DFT results

PET-OMat-S (machine-learned potential) predicts that TiNb₂Mn₃ in P4/mmm, #123 has a lowest optical phonon at the zone centre (negative if imaginary) of 95.45 cm⁻¹.
r²SCAN gives gallium at the boron position (Ga(B)) in Rh₆BSn₄ in P6₃/mmc, #194 (sublattice concentration 1/4) a substitution energy of 1.8 eV.
r²SCAN gives a Ba₃Ni₂O₆(101) slab in I4/mmm, #139 (film 3.8 angstroms in thickness) a mean distance to the nearest neighbour of 2.066 Å, a distance between the film's outermost nuclei of 2.681 Å and a shortest distance between two atoms of 1.828 Å.
DD-r2SCANH gives selenium at the sulfur position (Se(S)) (next to 1 Cu and 1 S) in CsCuS₄ in P2₁2₁2₁, #19 (sublattice concentration 1/32) a computed widest gap near the Fermi level of 3.180 eV and a computed gap between filled and empty levels of 3.180 eV.
PBEsol predicts that the neutral hafnium self-interstitial (Hfᵢ) in Hf₅MoSi₄ in P4/m, #83 (30-atom supercell, referenced to the pure elements) has a defect formation energy of 4.2 eV.
r²SCAN predicts that A15 V₃Ni has a density of states within about 0.4 eV of the Fermi level of 1.281 states/eV per atom.
HSE06 gives a neutral vacant platinum site (Va(Pt)) (next to 3 Pt) in La₂Pt₃Sn in P6₃/mmc, #194 (simulation box of 36 atoms) a density of states within about 0.4 eV of the Fermi level of 0.505 states/eV per atom.
HSE06 gives the (100) surface of Rh4NiZn in C2/m (13.0 Å film) a work function of 4.8 eV.
vdW-DF3-opt2 gives tin at the platinum position (Sn(Pt)) (site 3 of 3) in tetragonal Pt₃Al in P4/mbm, #127 (sublattice concentration 1/24) (remark: doubtful: it includes the strain energy of another functional's geometry) a substitution energy of -0.1 eV.
PBEsol predicts that Ta₁₆V₂N₉ in C2/m, #12 (intermediate pair) has a density of states within about 0.4 eV of the Fermi level of 0.421 states/eV per atom and an interaction energy of the pair (negative for attraction) of -0.006 eV.
PET-OMat-S (machine-learned potential) gives silicon at the gallium position (Si(Ga)) in Cr₆GaAs in Pm-3, #200 (sublattice concentration 1/4) a substitution energy of -1.3 eV.
r²SCAN predicts that a Ca₈Y(001) slab in I4/mmm, #139 (film 8.2 angstroms in thickness) has a computed band gap of 0.0 eV.
PBEsol gives aluminum at the gallium position (Al(Ga)) in Rh₇Ga in Fm-3m, #225 (sublattice concentration 1/4) a substitution energy of -0.8 eV.
sX-LDA gives a neutral titanium-on-hafnium antisite (Ti(Hf)) (site 1 of 2) in Hf₂Zr₂TiSe₁₀ in P3m1, #156 (simulation box of 45 atoms) a computed widest gap near the Fermi level of 0.494 eV and a computed gap between filled and empty levels of 0.494 eV.
Measurements on VS (P63/mmc) find a volume of 14.21 Å³/atom (diffraction). PBEsol predicts that NiAs-type VS has a volume of 13 Å³ per atom.
r2SCAN+D3(BJ) gives Y₆Si₂CI₆ in C2/m, #12 a volume of 31 Å³ per atom.
r2SCAN+D3(BJ)-ATM predicts that Bi substituting for Si in La2SiO5 in P21/c (1 in 4) has a net spin moment of the cell of 1 μB and a largest spin moment on one atom of 0.399 μB.
PBEsol predicts that Cu substituting for Co (next to 12 Co) in IrCo7 in Fm-3m (1 in 28) has a density of states within about 0.4 eV of the Fermi level of 1.307 states/eV per atom, a spin polarisation near the Fermi level of -38.70 %, a net spin moment of the cell of 43.8 μB and a largest spin moment on one atom of 1.878 μB.
PBEsol gives K₂MnCl₄Br₂ in I4/mmm, #139 an energy of formation of -1.4 eV per atom.
r²SCAN gives a neutral vacant zinc site (Va(Zn)) (site 3 of 7) in MgZn₇O₈ in Cm, #8 (32-atom supercell, referenced to the pure elements) a defect formation energy of 6.1 eV.
PBEsol gives copper at the zinc position (Cu(Zn)) in CaZnGe in P6₃/mmc, #194 (sublattice concentration 1/8) a substitution energy of 0.1 eV.
optB86b-vdW predicts that a Co₂ZnAl₃(101) slab in P4/mmm, #123 (film 10.9 angstroms in thickness) has a computed band gap of 0.0 eV.
BEEF-vdW gives a 2D sheet of V₂Te₃ in C2/m, #12 (1L) a work function of 4.8 eV.
HSE06 gives a neutral Sn-on-Ge antisite (next to 4 Sn) in Si7Ge3Sn4 in P1 (28-atom cell) a computed gap between filled and empty levels of 0.116 eV.
PBEsol predicts that a CsTiSeS₂(100) slab in P-1, #2 (film 5.4 angstroms in thickness) has a computed smallest direct gap of 1.187 eV.
r²SCAN gives a CsHO(100) slab in Pnma, #62 (film 8.8 angstroms in thickness) an electron affinity of 0.4 eV.
HSE06 gives CsCrTe2 in R-3m a computed band gap of 0.9 eV.
r²SCAN gives a neutral titanium-on-zirconium antisite (Ti(Zr)) (next to 1 Ge and 4 Si) in Zr₂Ti₂GeSi in P4mm, #99 (simulation box of 24 atoms) a mean outward shift of the defect site's first shell of neighbours of -0.042 Å and a largest shift of a host atom of 0.045 Å.
r2SCAN+D4 predicts that Ag₂BrCl₃ in Pm, #6 has a volume of 25 Å³ per atom.
r²SCAN gives Ba₄CrCuF₁₂ in C2/m, #12 a net moment of 0.2 μB per atom.
r²SCAN gives a neutral vacant molybdenum site (Va(Mo)) (site 3 of 8) in Mo₈P₅ in Pm, #6 (simulation box of 26 atoms) a mean outward shift of the defect site's first shell of neighbours of -0.117 Å and a largest shift of a host atom of 0.355 Å.
r²SCAN gives cesium at the rubidium position (Cs(Rb)) in RbNa₂Au₃Bi₂ in R-3m, #166 (sublattice concentration 1/4) (remark: doubtful: the k-mesh, or the interpolation on it, may be too coarse) a lattice constant a of 5.871 Å, a lattice constant c of 23.93 Å, a mean distance from the doped site to its 18 nearest neighbours of 4.098 Å and a change in volume per atom of 2.080 %.